Calculated properties

compound  space group  system  method  result  measured
rhombohedral Nb5CN4  R-3m, rhombohedral  at 20 GPa  SevenNet-0 (machine-learned potential)  volume 10.5 A^3/atom  -
LiBiOSe  P4/nmm  -  SevenNet-l3i5 (machine-learned potential)  formation energy per atom -1.07 eV per atom  -
Ba2SrO3  C2/m  C2 order  SevenNet-0 (machine-learned potential)  formation energy per atom -2.61 eV per atom  -
WReS2Te2  Cm  -  rVV10  volume 22.5 A^3/atom  -
cubic Mn3As  Pm-3n, cubic  -  PBEsol  B_0 209 GPa  -
rhombohedral BiCu3  R-3m, rhombohedral  -  r²SCAN  average DOS within approximately ±0.4 eV of the Fermi level 0.323 states/eV per atom; relative energy vs. the P63/mmc polymorph -2.96 meV atom⁻¹  -
orthorhombic SnPbS3  Cmcm, orthorhombic  -  PBEsol  lowest optical-branch frequency at the BZ center (negative for an imaginary mode) 33.17 cm-1  -
rhombohedral ordered Zn0.25Cd0.75Te0.25Se0.75  R3m, rhombohedral  -  LDA  formation energy per atom -0.50 eV per atom  -
tetragonal CdCu2Cl4  I-42m, tetragonal  -  HSE06  formation energy per atom -0.86 eV per atom  -
trigonal TiBaSe3  P3m1, trigonal  -  LAK  calculated min. direct gap 0.838 eV  TiBaSe3 (P31c): band gap 0.2 eV (lowest absorption edge in polarised infrared transmission)
rhombohedral InAg2LiCl6  R3, rhombohedral  on the lattice of LiAg2BiCl6  WC  calculated min. direct gap 1.561 eV  -
C6H4F8N2O6  P-1  -1.5% uniaxial strain along [100]  r²SCAN+D3(BJ)  calculated bandgap 4.88 eV  -
AgIn4  I41/a  -  PET-OMat-S (machine-learned potential)  elastic stiffness coefficient c44 3.83 GPa; polycrystalline Poisson's ratio ν (Hill average) 0.439; v_L (polycrystal) 2.441 km/s; v_t (polycrystal) 0.807 km/s; θ_D from the mean sound velocity 92.67 K  -
monoclinic ordered TiTa0.5Nb0.5Co2Al2  Cm, monoclinic  -  r²SCAN  a-axis length 5.857 Å; b lattice parameter 8.507 Å; c lattice constant 6.794 Å; calculated density 7.166 g/cm³; average nearest-neighbor distance ⟨d_NN⟩ 2.481 Å; conventional-cell β 102.4 degrees  -
monoclinic InScC3N6  Cm, monoclinic  -  PET-OMat-S (machine-learned potential)  lowest optical-branch frequency at the BZ center (negative for an imaginary mode) 66.57 cm-1  -
trigonal Al5CuIrTi  P3m1, trigonal  -  TM  average DOS within approximately ±0.2 eV of the Fermi level 0.423 states/eV per atom  -
CuCrTe2  R-3m  at 6 GPa  PBEsol+DMFT  maximum long-time d-shell magnetic moment in the paramagnetic phase 2.750 μ_B; maximum equal-time d-shell moment 3.089 μ_B  -
Ta2Fe3Ni4  C2/m  -  r²SCAN  magnetization M 0.88 μB/atom  -
orthorhombic NbBiO4  Cmcm, orthorhombic  -  HSE06  threshold energy for strong absorption (10 per micrometer) 4.725 eV; optical reflectance for 589 nm light 12.97 %; refractive index at 589 nm 2.126; optical extinction coefficient at a wavelength of 589 nm 0.000; refractive index at 193 nm 2.675; optical extinction coefficient at a wavelength of 193 nm 1.069  -
PbFCl-type NdSF  -  -  M08-HX  magnetization M 1.00 μB/atom  -
tetragonal InZnN  P4/nmm, tetragonal  -  r²SCAN+rVV10  a-axis length 2.984 Å; c lattice constant 10.29 Å; calculated density 7.043 g/cm³; average nearest-neighbor distance ⟨d_NN⟩ 2.179 Å  -
CdBr2  -  2D slab  LDA  E_vac − E_VBM 7.26 eV  -
Mo3Co3Ru  R3m  at 8 GPa  r²SCAN  average DOS within approximately ±0.2 eV of the Fermi level 0.895 states/eV per atom; spin polarisation in the vicinity of the Fermi level -6.77 %; maximum atom-resolved spin moment 1.769 μ_B  -
orthorhombic AuAg3Ti3  Amm2, orthorhombic  -  PBEsol  calculated density 9.597 g/cm³; average nearest-neighbor distance ⟨d_NN⟩ 2.744 Å; a-axis length 4.686 Å; b lattice parameter 4.687 Å; c lattice constant 20.93 Å  -